formula & space group & case & theory & result & measured \\
\hline
Hf4FeGa & P4/mcc & - & DFT-r2SCAN & lattice constant a 6.430 Å; lattice constant c 5.551 Å; density 12.15 g/cm³; mean distance to the nearest neighbour 2.656 Å & - \\
WTiMoS6 & P3m1 & - & r²SCAN+D3(BJ) & lattice constant a 3.217 Å; lattice constant c 18.25 Å; density 5.280 g/cm³; mean distance to the nearest neighbour 2.408 Å & - \\
CsSrBi & P4/nmm & at 2 GPa & DFT-HSE06 & lattice constant a 5.583 Å; lattice constant c 8.754 Å; density 5.227 g/cm³; mean distance to the nearest neighbour 3.461 Å; shortest distance from Bi to its first shell of neighbours 3.328 Å; longest distance from Bi to its first shell of neighbours 3.328 Å & - \\
RhNi4 & I4/mmm & -1% biaxial strain in the (001) plane & DFT-PBEsol & lattice constant a 2.508 Å; lattice constant c 17.57 Å; density 10.15 g/cm³; mean distance to the nearest neighbour 2.459 Å; shortest distance from Ni to its first shell of neighbours 2.440 Å; longest distance from Ni to its first shell of neighbours 2.568 Å & - \\
Ru2AgCu4 & R3m & - & DFT-r2SCAN & lattice constant a 2.642 Å; lattice constant c 45.47 Å; density 10.22 g/cm³; mean distance to the nearest neighbour 2.566 Å; shortest distance from Ru to its first shell of neighbours 2.616 Å; longest distance from Ru to its first shell of neighbours 2.899 Å & - \\
C5FeS5 & C2/c & at 6 GPa & r²SCAN+rVV10 & lattice constant a 11.61 Å; lattice constant b 6.833 Å; lattice constant c 10.33 Å; density 2.475 g/cm³; mean distance to the nearest neighbour 1.556 Å; shortest distance from Fe to its first shell of neighbours 1.746 Å & - \\
Sc6S2Se2Te5 & C2/m & - & HSE06+D3 & lattice constant a 20.57 Å; lattice constant b 3.966 Å; lattice constant c 10.43 Å; density 4.553 g/cm³; mean distance to the nearest neighbour 2.684 Å; β of the conventional cell 104.3 ° & - \\
GaBN2 & P3m1 & +1% biaxial strain in the (0001) plane & DFT-PBEsol & lattice constant a 2.902 Å; lattice constant c 4.769 Å; density 5.182 g/cm³; mean distance to the nearest neighbour 1.657 Å; shortest distance from N to its first shell of neighbours 1.505 Å; longest distance from N to its first shell of neighbours 1.926 Å & - \\
chalcopyrite BeGeN2 & - & - & DFT-HSE06 & lattice constant a 4.164 Å; lattice constant c 8.416 Å; density 4.990 g/cm³; mean distance to the nearest neighbour 1.790 Å & - \\
PtPdGeSi & Pm & - & DFT-r2SCAN & lattice constant a 5.724 Å; lattice constant b 3.572 Å; lattice constant c 6.114 Å; density 10.69 g/cm³; mean distance to the nearest neighbour 2.461 Å; β of the conventional cell 90.02 ° & - \\
C40 titanium disilicide & - & +1.5% uniaxial strain along [1-100] & DFT-r2SCAN & lattice constant a 4.756 Å; lattice constant c 6.553 Å; density 4.072 g/cm³; mean distance to the nearest neighbour 2.565 Å; shortest distance from Ti to its first shell of neighbours 2.585 Å; longest distance from Ti to its first shell of neighbours 2.801 Å & TiSi2 (P6422): a = 4.71, c = 6.53 Å (film, convergent-beam electron diffraction with pattern matching); unstrained TiSi2 (orthorhombic, Fddd): density 4.15 g/cm³ (theoretical density) \\
PbHfSiO5 & C2/c & - & DFT-r2SCAN & lattice constant a 6.924 Å; lattice constant b 9.203 Å; lattice constant c 7.493 Å; density 7.556 g/cm³; mean distance to the nearest neighbour 1.816 Å; β of the conventional cell 114.6 ° & - \\
AgLi2IrH6 & P-3m1 & +1% biaxial strain in the (0001) plane & DFT-HSE06 & lattice constant a 4.829 Å; lattice constant c 5.440 Å; density 4.836 g/cm³; mean distance to the nearest neighbour 1.796 Å; shortest distance from Li to its first shell of neighbours 2.018 Å; longest distance from Li to its first shell of neighbours 2.018 Å & - \\
LTO La2NiO4 & - & - & DFT-r2SCAN & lattice constant a 5.467 Å; lattice constant b 12.41 Å; lattice constant c 5.620 Å; density 6.976 g/cm³; mean distance to the nearest neighbour 2.148 Å & a = 5.442, b = 12.49, c = 5.536 Å (diffraction, on the paper's own axes); La2NiO4 (Fmmm): density 7.02 g/cm³ (powder, 298 K, from literature cell parameters, X-ray density) \\
Cu2ZnSnS2Se2 & P1 & - & DFT-r2SCAN & lattice constant a 5.535 Å; lattice constant b 5.551 Å; lattice constant c 6.805 Å; density 5.175 g/cm³; mean distance to the nearest neighbour 2.348 Å & - \\
LiOsBr6 & R-3m & at 1 GPa & DFT-r2SCAN & lattice constant a 6.849 Å; lattice constant c 18.66 Å; density 4.446 g/cm³; mean distance to the nearest neighbour 2.619 Å & - \\